How well do first-principles methods describe Na5AuSe12 (P21)?

Volume. Calculations give 25.98 Å³/atom with r²SCAN+rVV10. In the lab it is 26.40 Å³/atom (diffraction).